Simulation summary

DFT (r2SCAN) gives MnCoBe4 (P63mc) an average volume per atom of 9 Å³ per atom.
DFT (r2SCAN) predicts that Fe2SiS4 (Fd-3m) (no spin) has an average volume per atom of 15 Å³ per atom. Experimentally, Fe2SiS4 (Pnma) has a volume of 18.54 Å³/atom (diffraction).
r2SCAN+rVV10 predicts that GdBrCl (P-3m1) has a formation energy per atom of -2.2 eV per atom.
hybrid DFT (HSE06) predicts that SrZrN2 (R-3m) has a theoretical minimum direct energy gap of 1.72 eV.
r2SCAN+D4 predicts that (C2H6SBr)2(TeBr6) (P-1) has a formation energy per atom of -0.2 eV per atom.
hybrid DFT (HSE06) predicts that NaCaAs (Pnma) has a theoretical minimum direct energy gap of 1.77 eV.
DFT (r2SCAN) predicts that MgRuSi (P-62m) has a formation energy per atom of -0.5 eV per atom.
DFT (r2SCAN) predicts that CsFeF3 (C2/c) (remark: the magnetic order is undecided) has a maximum on-site magnetic moment of 3.42 μ_B, a saturation magnetization of 0.52 T and an energy of the lowest non-ferromagnetic order relative to the ferromagnetic state of 0.0 meV per magnetic atom. In experiments on CsFeF3 (6H hexagonal perovskite, P63/mmc), the saturation moment per atom is 0.262 μB (4.2 K).
r2SCAN+U predicts that FeO (P-1) has an average volume per atom of 10 Å³ per atom. Measurements on FeO (R-3m) find a volume of 10.04 Å³/atom (12 K, diffraction).
r2SCANh gives SrHgO2 (R-3m) a formation energy per atom of -1.8 eV per atom.
DFT (r2SCAN) predicts that CsMoO2N (Pbcm) has a rigidity modulus of 12 GPa and an elastic modulus (E) of 30 GPa.
r2SCAN+rVV10 gives HgTi2N2Cl4 (P21/c) a theoretical E_g of 0.9 eV.
r2SCAN+U predicts that CuVF6 (P21/c) has a maximum on-site magnetic moment of 0.85 μ_B, a saturation magnetization of 0.00 T and an energy of the lowest non-ferromagnetic order relative to the ferromagnetic state of -43 meV per magnetic atom.
DFT (r2SCAN) predicts that Li2CoO3 (C2/m) has a maximum on-site magnetic moment of 0.77 μ_B, a saturation magnetization of 0.00 T and an energy of the lowest non-ferromagnetic order relative to the ferromagnetic state of -6 meV per magnetic atom.
DFT (r2SCAN) predicts that YAgGa (C2/m) has a formation energy per atom of -0.5 eV per atom.
DFT (LDA) gives Mg8Zr2As3Se7 (P-6m2) (remark: the magnetic order is undecided) a maximum on-site magnetic moment of 0.05 μ_B, a saturation magnetization of 0.01 T, a Fermi-level spin polarization magnitude of 16 % and an energy of the lowest non-ferromagnetic order relative to the ferromagnetic state of 1 meV per magnetic atom.
DFT (r2SCAN) gives marcasite-type FeP2 (Pnnm) a mass density of 5.19 g cm⁻³, an energy above the lowest-energy combination of other phases of -38 meV atom⁻¹ and a cohesive energy of 4.25 eV per atom. As measured, it has a density of 5.11 g/cm³ (loellingite, 298 K).
DFT (PBE) predicts that Er3Pd2ZnAl3 (P-62m) has a formation energy per atom of -0.7 eV per atom.
DFT (r2SCAN) predicts that GdFe6Sn6 (P6/mmm) has a maximum on-site magnetic moment of 7.28 μ_B, a saturation magnetization of 0.38 T, a Fermi-level spin polarization magnitude of 21 % and an energy of the lowest non-ferromagnetic order relative to the ferromagnetic state of -26 meV per magnetic atom.
DFT (r2SCAN) gives Pt3Sn2Bi2 (P63/mmc) a net magnetic moment μ of 0.0 μB per atom.
DFT (r2SCAN) gives Cs2Co2O5 (P-3c1) an average volume per atom of 24 Å³ per atom.
DFT (r2SCAN) gives PbSn(BO3)2 (R-3c) a net magnetic moment μ of 0.0 μB per atom.
DFT (r2SCAN) gives CeZnAsN (R-3m) a formation energy per atom of -1.1 eV per atom.
DFT (r2SCAN) predicts that CaB2C6 (P6/mmm) has a net magnetic moment μ of 0.0 μB per atom.
DFT (PBE) gives LaMnGa (Amm2) a theoretical E_g of 0.0 eV.
DFT (r2SCAN) gives U5CN3 (P3m1) a formation energy per atom of -1.1 eV per atom.
DFT (r2SCAN) gives KPt4P (P4/nbm) a mass density of 11.70 g cm⁻³, an energy above the lowest-energy combination of other phases of 155 meV atom⁻¹, a cohesive energy of 4.72 eV per atom and a DOS at the Fermi level of 0.74 per eV per atom.
DFT (r2SCAN) gives Ag2Pt2O7 (Fd-3m) an average volume per atom of 12 Å³ per atom.
DFT (r2SCAN) gives K4MgZnSn2 (Pmma) a theoretical E_g of 0.4 eV.
HSEsol predicts that LiCuO2 (C2/m) has a formation energy per atom of -1.1 eV per atom.
DFT (r2SCAN) gives Ra5PdTl2 (Fmmm) an average volume per atom of 46 Å³ per atom.
DFT (r2SCAN) gives Pb3Tc4O12 (P4/mmm) a theoretical E_g of 0.0 eV.